{"formula": "Cr1 O4 W1", "sg": "C2/m", "xc": "PBE", "maximum atomic magnetic moment μ_max [μ_B]": 2.24, "net magnetization [T]": 0.00, "FM stabilisation energy against the most favourable competing order [meV per magnetic atom]": -71}
{"formula": "CoBrCl", "sg": "Pna21", "xc": "r2SCAN+U+rVV10", "maximum atomic magnetic moment μ_max [μ_B]": 2.56, "net magnetization [T]": 0.00, "FM stabilisation energy against the most favourable competing order [meV per magnetic atom]": -24}
{"formula": "Rb(HF)F·H2O", "sg": "Pc", "xc": "r2SCAN", "theoretical direct band gap [eV]": 6.29}
{"formula": "CaNi2Pt", "sg": "R-3m", "xc": "PBE", "maximum atomic magnetic moment μ_max [μ_B]": 0.39, "net magnetization [T]": 0.14, "Fermi-level spin polarization magnitude [%]": 19, "FM stabilisation energy against the most favourable competing order [meV per magnetic atom]": 0.0}
{"formula": "Bi6 Lu1 Mn5", "sg": "R3m", "xc": "r2SCAN", "magnetic moment per atom [Bohr magnetons per atom]": 1.66}
{"formula": "Al1 La2 Rh1 S6", "sg": "P21/c", "xc": "PBE", "magnetic moment per atom [Bohr magnetons per atom]": 0.00}
{"formula": "Hg1 O4 Rh2", "sg": "Fd-3m", "xc": "r2SCAN", "magnetic moment per atom [Bohr magnetons per atom]": 0.00}
{"formula": "N2 O1 S3", "sg": "P1", "xc": "r2SCAN+D4", "magnetic moment per atom [Bohr magnetons per atom]": 0.00}
{"formula": "Mn2 O12 S3", "sg": "P212121", "xc": "a learned potential, at 300 K with vibrations, on a structure that the potential relaxed and DFT didn't", "finite-temperature volume V at 300 K (MLIP, vibrations included) [Å3/atom]": 13.10}
{"formula": "NaNiO2", "sg": "I-42d", "xc": "r2SCAN+U", "magnetic moment per atom [Bohr magnetons per atom]": 0.00}
{"formula": "farringtonite Mg3(PO4)2", "sg": "P21/c", "xc": "r2SCAN+rVV10", "cell volume per atom [Å3/atom]": 12.0, "experimental value": "volume = 10.99 Å³/atom (diffraction)"}
{"formula": "Ta1 V2", "sg": "P63/mmc", "xc": "r2SCAN", "cell volume per atom [Å3/atom]": 14.9, "experimental value": "Ta1 V2 (Fd-3m): volume = 15.29 Å³/atom (diffraction)"}
{"formula": "F6 Hf1 Mg1", "sg": "P4/mmm", "xc": "PBE0", "E_form [eV/atom]": -3.81}
{"formula": "ordered Na0.5Li0.5F", "sg": "Fd-3m", "xc": "r2SCAN, at 300 K with vibrations", "r2SCAN volume at 300 K including vibrational effects [Å3/atom]": 10.47}
{"formula": "Ni3 S2 Th2", "sg": "P21/c", "xc": "r2SCAN", "cell volume per atom [Å3/atom]": 18.8}
{"formula": "Ba5 Ge2 Ir1", "sg": "Fmmm", "xc": "r2SCAN", "density [g cm⁻³]": 5.92, "energy above the convex hull of competing phases [meV/atom]": 6, "E_coh per atom [eV/atom]": 3.63, "density of states at the Fermi level [per eV per atom]": 0.18}
{"formula": "Ag2 Ba2 Bi1 Sb1", "sg": "P-6m2", "xc": "HSE06", "magnetic moment per atom [Bohr magnetons per atom]": 0.00}
{"formula": "beta-Cu2HgI4", "sg": "I-42m", "xc": "HSEsol", "E_form [eV/atom]": -0.38}
{"formula": "Ba2Pt4CuSn", "sg": "I-42m", "xc": "r2SCAN", "E_form [eV/atom]": -0.25}
{"formula": "Co1 Si1 Ta1", "sg": "Cmcm", "case": "no spin", "xc": "r2SCAN", "K0 [GPa]": 262}
{"formula": "Ca1 O3 Se1", "sg": "P41", "xc": "r2SCAN", "E_form [eV/atom]": -1.96}
{"formula": "Hf2 La1 S6 Tl1", "sg": "Pmc21", "xc": "r2SCAN+rVV10", "E_form [eV/atom]": -1.78}
{"formula": "Cl3 Mn1 Na1", "sg": "R-3", "xc": "r2SCAN+U", "density [g cm⁻³]": 2.62, "energy above the convex hull of competing phases [meV/atom]": 5, "experimental value": "density = 2.62 g/cm³ (ilmenite type, 293 K, immersion in toluene)"}
{"formula": "Ag2 Ba1 Se4 Sn1", "sg": "I222", "xc": "HSE06", "theoretical band gap [eV]": 0.87, "experimental value": "band gap = 1.42 eV (298 K, diffuse reflectance)"}
{"formula": "Ag2 Se1", "sg": "Pbcm", "xc": "r2SCAN+D4", "theoretical band gap [eV]": 0.95, "experimental value": "Ag2 Se1 (P212121): band gap = 0.2 eV (polycrystal)"}
{"formula": "Al1 Hf2 V3", "sg": "P63/mmc", "xc": "PBE", "magnetic moment per atom [Bohr magnetons per atom]": 0.00}
{"formula": "Al2 Be1 C2", "sg": "I-42d", "xc": "r2SCAN", "cell volume per atom [Å3/atom]": 10.0}
{"formula": "Li1 Na1 S1", "sg": "P4/nmm", "xc": "HSEsol", "theoretical direct band gap [eV]": 4.22, "density [g cm⁻³]": 2.01, "energy above the convex hull of competing phases [meV/atom]": -15}
{"formula": "Sn1 Te2 Tl2", "sg": "P1", "case": "no spin", "xc": "r2SCAN+rVV10", "density [g cm⁻³]": 7.82, "E_coh per atom [eV/atom]": 2.93}
{"formula": "Ag3 F8", "sg": "P21/c", "xc": "r2SCAN", "density [g cm⁻³]": 5.27, "energy above the convex hull of competing phases [meV/atom]": 32, "E_coh per atom [eV/atom]": 2.61}
{"formula": "ScNiAl2", "sg": "Pnma", "xc": "PBE", "density [g cm⁻³]": 4.07, "energy above the convex hull of competing phases [meV/atom]": 45, "E_coh per atom [eV/atom]": 4.55, "density of states at the Fermi level [per eV per atom]": 0.62}
{"formula": "Ag2 O4 Re1", "sg": "I-42m", "xc": "TASK", "theoretical Eg,dir^TASK − Eg,fund^TASK [eV]": 0.00}